First-principles data

| compound | space group | system | method | result | expt. |
|---|---|---|---|---|---|
| rhombohedral ordered GaTe0.5Se0.5 | R3m | - | GW (G₀W₀@PBE) | computed lowest direct bandgap 1.121 eV | GaTe0.5Se0.5 (alloy, monoclinic, C2/m): band gap = 1.8 eV (nanostructure, photoluminescence) |
| monoclinic HfPbSi4N8 | Pm | - | PET-OMAD-S (machine-learned potential) | lowest optical phonon frequency at Γ (imaginary shown as negative) -93.05 cm^-1 | - |
| monoclinic Ge2Bi2Te5 | Cm | under uniaxial strain of +2.25% in the [100] direction, other dimensions fixed | HSE06@PBE | computed bandgap energy 0.47 eV | - |
| berndtite (SnS2) | P-3m1 | (0001) in-plane biaxial strain of -0.8% | PBE+D3(BJ) | computed lowest direct bandgap 1.870 eV | unstrained SnS2 (CdI2 type, P-3m1): smallest direct gap = 2.88 eV (single crystal, forbidden direct transitions, optical absorption) |
| orthorhombic Ag5NiSn2 | Pmm2 | +2% [100] uniaxial strain | DFT (PBEsol) | computed bandgap energy 0.00 eV | - |
| cubic LaAlO3 | Pm-3m | -1.6% uniaxial strain along [111] | r2SCAN meta-GGA | energy relative to the unstrained structure 3.757 meV per atom; longitudinal stress in uniaxial tension (+) or compression (−) -6.701 GPa | - |
| orthorhombic CoNiGeSi | Pmn21 | - | DFT (PBE) | DOS within ~0.2 eV of E_F 0.346 states/eV per atom | - |
| orthorhombic Eu2Rh4Pt3In16 | Cmmm | - | PBE+U | magnetic moment 0.57 μB per atom | - |